Computed values

WMoS2Se2 (P3m1), -2.4% biaxial strain in the (0001) plane
functional: HSE06@PBE
calculated minimum vertical band gap: 2.401 eV
measured: WMoS2Se2 (alloy, P63/mmc): optical gap = 1.74 eV (nanostructure, UV-Vis absorbance)

cubic FeVSb
functional: r2SCAN
cell volume per atom: 15.9 Å3/atom

RhMnLi₂F₇ (Ima2)
functional: PBE+U
largest on-site spin moment: 4.640 μ_B

VTaS₅ (I4mm)
functional: PBE
cell volume per atom: 31.9 Å3/atom

RePdTe₄ (P3̄m1)
functional: rev-vdW-DF2
average DOS within approximately ±0.2 eV of the Fermi level: 0.925 states/eV per atom

α-SnCsI₃ (Pm3̄m), ε_[001] = -1.6%, uniaxial
functional: HSE06
calculated minimum vertical band gap: 0.703 eV

ordered WGe₀.₆Si₁.₄ (Fmm2), biaxial ε∥ = +1.5%, (001) plane
functional: PBE
average DOS within approximately ±0.4 eV of the Fermi level: 0.173 states/eV per atom
strain energy: 8.763 meV per atom
mean in-plane stress σ∥ (positive = tensile): 6.545 GPa

MoTi₂ZrN₄ (P4/mmm)
functional: PBEsol
calculated electronic band gap: 0.00 eV

orthorhombic FeSe (Cmme)
functional: LDA
average DOS within approximately ±0.4 eV of the Fermi level: 0.729 states/eV per atom
largest on-site spin moment: 1.613 μ_B

L11 CuNi, biaxial ε∥ = +1%, (0001) plane
functional: PBEsol
a-axis length: 2.498 Å
lattice parameter c: 12.12 Å
crystal density: 9.296 g/cm³
mean nearest-neighbor separation: 2.482 Å
smallest first-neighbour distance of copper: 2.482 Å
maximum distance from Cu to its first-shell neighbors: 2.498 Å

Ga₄As₃Bi (Pmm2), external pressure of 6 GPa
functional: CHGNet 0.3.0 (machine-learned potential)
remark: doubtful: it relaxed to a cell whose proportions differ from the given one's by over 8%
cell volume per atom: 23.3 Å3/atom

Si₂O₃H₂ (R3̄), uniaxial [0001] strain of +2.4%, laterally clamped
functional: r²SCAN+D3(BJ)
mean nearest-neighbor separation: 1.527 Å
smallest first-neighbour distance of silicon: 1.453 Å
maximum distance from Si to its first-shell neighbors: 1.625 Å

tetrataenite (FeNi)
functional: EAM (force field)
minimum optical phonon frequency ω_min at the Γ point (imaginary modes negative): 200.0 1/cm

BN (P6̄m2), biaxial ε∥ = +2%, (0001) plane
functional: GW (G0W0 from PBEsol)
calculated electronic band gap: 5.78 eV
measured: unstrained BN (P-6m2): optical gap = 6.04 eV (deep-UV cryogenic micro-photoluminescence of the exciton)

monoclinic ZrLi₂O₃ (C2/c), biaxial ε∥ = +1%, (001) plane
functional: PBE
strain energy: 1.268 meV per atom
mean in-plane stress σ∥ (positive = tensile): 1.995 GPa

AlAgTe₂ (P3̄m1), biaxial ε∥ = -1.5%, (0001) plane
functional: PBEsol
minimum optical phonon frequency ω_min at the Γ point (imaginary modes negative): 53.42 1/cm